First-principles data

Task: estimate the AM05 result for TiSn$_{2}$SiO$_{8}$ (space group P3m1, no. 156).
Answer: m$_{h}$* (harmonic average over directions) 3.059 mₑ

Q: What does MACE-MPA-0 (machine-learned potential) give for CaSc2NbO6 (space group R32)?
A: The volume is 12.6 Å³ per atom.

Task: estimate the DFT (LDA) result for NaIO$_{2}$H$_{2}$ (space group Cmcm, no. 63) (remark: doubtful).
Answer: m$_{h}$* (harmonic average over directions) 0.999 mₑ

Task: estimate the SevenNet-0 (machine-learned potential) result for CoO (space group P4$_{2}$/mmc, no. 131) (remark: without LO-TO splitting).
Answer: ω$_{max}$(Γ) 254 cm-1
Measurements on CoO (Fm-3m) find a highest zone-centre phonon of 335.2 cm⁻¹ (295 K, infrared reflectivity).

Task: estimate the optB88-vdW result for ScN (space group P6$_{3}$/mmc, no. 194) (+0.75% isotropic strain within the (0001) plane).
Answer: calculated min. direct gap 1.199 eV
As measured, unstrained ScN (rock-salt, Fm-3m) has a smallest direct gap of 2.1 eV.

Q: What does DFT (r2SCAN) give for calcite-type GaBO$_{3}$?
A: The calculated electronic band gap is 5.03 eV.

Q: What does rev-vdW-DF2 give for ordered TaWSe$_{2.5}$Te$_{1.5}$ (space group P3m1, no. 156) ((0001) in-plane biaxial strain of +4.5%, no out-of-plane cell relaxation) (remark: doubtful: the average over energy may be far from the value at the Fermi level itself, and can even change the other way)?
A: The near-Fermi-level density of states (DOS, window half-width ≈ 0.4 eV) is 0.392 states/eV per atom.

Q: What does DFT (LDA) give for TiMo$_{2}$NbS$_{8}$ (space group P3m1, no. 156) ((0001) in-plane biaxial strain of +2%, no out-of-plane cell relaxation)?
A: The near-Fermi-level density of states (DOS, window half-width ≈ 0.4 eV) is 0.340 states/eV per atom.

Q: What does PBE+D3(BJ) give for SbVS4 (space group P-6m2)?
A: The near-Fermi-level density of states (DOS, window half-width ≈ 0.2 eV) is 0.530 states/eV per atom, the spin polarisation in the vicinity of the Fermi level is -29.04 % and the maximum local spin moment is 0.784 Bohr magnetons.

Q: What does DFT (PBE) give for ordered Sn$_{0.25}$Ge$_{0.5625}$Si$_{0.1875}$ (space group Cm, no. 8)?
A: The minimum first-shell distance around Sn is 2.604 angstrom and the longest Sn–X distance (X = first-shell neighbor) is 2.795 angstrom.

Q: What does hybrid DFT (HSE06) give for LiBiGe$_{2}$O$_{6}$ (space group P4/mmm, no. 123)?
A: The calculated min. direct gap is 3.387 eV.

Task: estimate the DFT (PBEsol) result for ScCu$_{2}$GaO$_{4}$ (space group P$\bar{3}$m1, no. 164) (+1.6% strain along the [0001] axis, no transverse cell relaxation).
Answer: calculated electronic band gap 0.94 eV

Q: What does DFT (PBE) give for CoNi$_{2}$WO$_{6}$ (space group R3, no. 146) (at 6 gigapascals)?
A: The calculated electronic band gap is 0.00 eV.

Task: estimate the DFT (PBE) result for Ni (+2.4% isotropic strain within the (111) plane).
Answer: unit cell dimension a 3.557 angstrom, density 8.673 g/cm³, average nearest-neighbor distance ⟨d$_{NN}$⟩ 2.483 angstrom, minimum first-shell distance around Ni 2.483 angstrom, longest Ni–X distance (X = first-shell neighbor) 2.546 angstrom and out-of-plane strain normal to (111) -1.413 %
Experiment gives unstrained Ni (cubic, Fm-3m) a = 3.52 Å (300 K). Experiment gives unstrained Ni (fc cubic, Fm-3m) a density of 8.91 g/cm³ (293 K).

Task: estimate the DFT (PBE) result for Sn2Si3CGe4 (space group R3m) (-1.5% biaxial strain in the (0001) plane).
Answer: volume 21.8 Å³ per atom

Q: What does PBE0@PBE give for 4H-ZnSe (+3.6% isotropic strain within the (0001) plane)?
A: The calculated min. direct gap is 2.757 eV.
In experiments on unstrained ZnSe (F-43m), the band gap is 2.7 eV (bulk).